Relaxed structures from a DFT study of GaSb (F-43m) with Si on 1.56% of the Ga sites (2.7×10²⁰ cm⁻³); periodic array of neutral dopants, at the undoped r2SCAN+rVV10 lattice

They can include metastable forms, forms that only their symmetry keeps from distorting, and reference structures, such as a clean host or a free molecule. Many lattices were held, and may come from another functional.

A doped cell (63 Ga, 64 Sb and 1 Si atoms), relaxed in r2SCAN on the undoped crystal's lattice:
128
Lattice="0 12.2093 12.2093 12.2093 0 12.2093 12.2093 12.2093 0" pbc="T T T"
Si 0 0 0
Ga 6.105 6.105 0.004
Sb 1.514 1.514 1.514
Sb 4.57 4.57 1.531
Sb 7.639 7.639 1.531
Sb 10.695 10.695 1.514
Sb 4.57 1.531 4.57
Sb 1.531 4.57 4.57
Sb 7.63 4.579 4.579
Sb 4.579 7.63 4.579
Sb 10.679 7.639 4.57
Sb 7.639 10.679 4.57
Sb 13.736 10.683 4.595
Sb 10.683 13.736 4.595
Ga 6.105 0.004 6.105
Ga 0.004 6.105 6.105
Ga 6.105 6.105 6.105
Ga 12.205 6.105 6.105
Ga 9.158 9.158 6.108
Ga 6.105 12.205 6.105
Ga 12.209 12.209 6.119
Ga 15.261 15.261 6.108
Sb 7.639 1.531 7.639
Sb 4.579 4.579 7.63
Sb 10.679 4.57 7.639
Sb 1.531 7.639 7.639
Sb 7.63 7.63 7.63
Sb 13.732 7.63 7.63
Sb 4.57 10.679 7.639
Sb 10.681 10.681 7.636
Sb 16.788 10.687 7.63
Sb 7.63 13.732 7.63
Sb 13.738 13.738 7.636
Sb 10.687 16.788 7.63
Ga 9.158 6.108 9.158
Ga 6.108 9.158 9.158
Ga 12.212 9.158 9.158
Ga 9.158 12.212 9.158
Ga 15.26 12.207 9.158
Ga 12.207 15.26 9.158
Ga 18.311 15.261 9.158
Ga 15.261 18.311 9.158
Sb 10.695 1.514 10.695
Sb 7.639 4.57 10.679
Sb 13.736 4.595 10.683
Sb 4.57 7.639 10.679
Sb 10.681 7.636 10.681
Sb 16.788 7.63 10.687
Sb 1.514 10.695 10.695
Sb 7.636 10.681 10.681
Sb 13.735 10.684 10.684
Sb 19.824 10.683 10.683
Sb 4.595 13.736 10.683
Sb 10.684 13.735 10.684
Sb 16.783 13.738 10.681
Sb 7.63 16.788 10.687
Sb 13.738 16.783 10.681
Sb 10.683 19.824 10.683
Ga 6.105 6.105 12.205
Ga 12.209 6.119 12.209
Ga 9.158 9.158 12.212
Ga 15.26 9.158 12.207
Ga 6.119 12.209 12.209
Ga 12.209 12.209 12.209
Ga 18.3 12.209 12.209
Ga 9.158 15.26 12.207
Ga 15.26 15.26 12.212
Ga 21.364 15.264 12.237
Ga 12.209 18.3 12.209
Ga 15.264 21.364 12.237
Sb 10.683 4.595 13.736
Sb 7.63 7.63 13.732
Sb 13.738 7.636 13.738
Sb 4.595 10.683 13.736
Sb 10.684 10.684 13.735
Sb 16.783 10.681 13.738
Sb 7.636 13.738 13.738
Sb 13.735 13.735 13.735
Sb 19.824 13.736 13.736
Sb 10.681 16.783 13.738
Sb 16.788 16.788 13.732
Sb 13.736 19.824 13.736
Ga 15.261 6.108 15.261
Ga 12.207 9.158 15.26
Ga 18.311 9.158 15.261
Ga 9.158 12.207 15.26
Ga 15.26 12.212 15.26
Ga 21.364 12.237 15.264
Ga 6.108 15.261 15.261
Ga 12.212 15.26 15.26
Ga 18.307 15.267 15.267
Ga 24.391 15.264 15.264
Ga 9.158 18.311 15.261
Ga 15.267 18.307 15.267
Ga 21.361 18.321 15.267
Ga 12.237 21.364 15.264
Ga 18.321 21.361 15.267
Ga 15.264 24.391 15.264
Sb 10.687 7.63 16.788
Sb 7.63 10.687 16.788
Sb 13.738 10.681 16.783
Sb 10.681 13.738 16.783
Sb 16.788 13.732 16.788
Sb 13.732 16.788 16.788
Sb 19.839 16.789 16.789
Sb 16.789 19.839 16.789
Ga 15.261 9.158 18.311
Ga 12.209 12.209 18.3
Ga 9.158 15.261 18.311
Ga 15.267 15.267 18.307
Ga 21.361 15.267 18.321
Ga 18.314 18.314 18.314
Ga 15.267 21.361 18.321
Ga 21.361 21.361 18.307
Sb 10.683 10.683 19.824
Sb 13.736 13.736 19.824
Sb 16.789 16.789 19.839
Sb 19.839 19.839 19.839
Ga 15.264 12.237 21.364
Ga 12.237 15.264 21.364
Ga 18.321 15.267 21.361
Ga 15.267 18.321 21.361
Ga 21.361 18.307 21.361
Ga 18.307 21.361 21.361
Ga 24.391 21.364 21.364
Ga 21.364 24.391 21.364
Ga 15.264 15.264 24.391
Ga 21.364 21.364 24.391
